DFT results

Within AM05, Pb2HfGeO8 (space group Pmmm) (using the HfSn2GeO8 cell parameters) is found to have a theoretical smallest direct gap of 0.558 eV. When Ga0.25Al0.75N (alloy, wurtzite, P63mc) is measured, the band gap is 5.25 eV (film, 300 K, deep-UV photoluminescence). Within HSE06, ordered Ga0.25Al0.75N (space group R-3m) is found to have a theoretical smallest direct gap of 5.361 eV. ordered CaSe0.5Te0.5 (space group P4/mmm) was studied in r²SCAN50, where its theoretical smallest direct gap equals 4.952 eV. Cu2Al2S3Te (space group C2) was studied in DSH, where its theoretical smallest direct gap equals 2.943 eV. Within PBEsol, CuKTe (space group Cmcm) is found to have a theoretical smallest direct gap of 1.740 eV. BeSnP2 (space group I-42d) was studied in sX-LDA, where its theoretical smallest direct gap equals 1.389 eV. Experiment gives La2O3 (C-form, Ia-3) an optical gap of 5.6 eV (film, onset of strong absorption, UV absorption edge). hexagonal La2O3 (space group P-3m1) (+3% strain applied along the [11-20] axis) was studied in DD-RSH-CAM, where its theoretical smallest direct gap equals 6.615 eV. Within PBEsol0, YLaO4 (space group P1) (under biaxial strain of +1.5% in the (010) plane) is found to have a theoretical smallest direct gap of 5.545 eV, an energy relative to the unstrained cell of 3.760 meV/atom and a mean in-plane stress, positive in tension of 2.861 GPa. AlGa5As2Sb4 (space group P3m1) was studied in r²SCAN50, where its theoretical smallest direct gap equals 2.484 eV. Within HSE06, half-Heusler TiPtGe (space group F-43m) (+3% biaxial strain in the (110) plane) is found to have a theoretical smallest direct gap of 2.236 eV. Within HSE06, Zn2Mg4S4TeSe (space group Cm) ([001], [010] shear strain component = +3%) is found to have a theoretical smallest direct gap of 3.478 eV, an energy relative to the unstrained cell of 1.222 meV/atom and a shear stress of 0.547 GPa. ordered W0.5Mo0.5Se1.25Te0.75 (space group P3m1) was studied in HSE06, where its theoretical smallest direct gap equals 1.131 eV and its hole mass (harmonic mean over directions) equals 1.078 m_e. SnAg2SeTe2 (space group Cmc2_1) was studied in BEEF-vdW (remark: doubtful: the gap is so narrow that the bands may be crossed or inverted), where its theoretical smallest direct gap equals 0.085 eV. Within vdW-DF3-opt2, VCu3S3Se (space group R3m) (-0.75% strain applied along the [11-20] axis) is found to have a theoretical smallest direct gap of 1.333 eV. As measured, V2O5 (Pmmn) has a smallest direct gap of 2.3 eV (powder, diffuse reflectance). Within HSE06, α-V2O5 (space group Pmmn) (remark: doubtful: it relaxed to a cell whose proportions differ from the given one's by over 8%) is found to have a theoretical smallest direct gap of 4.067 eV. GaAg3P2O8 (space group C2/m) was studied in HSE06, where its theoretical smallest direct gap equals 3.399 eV.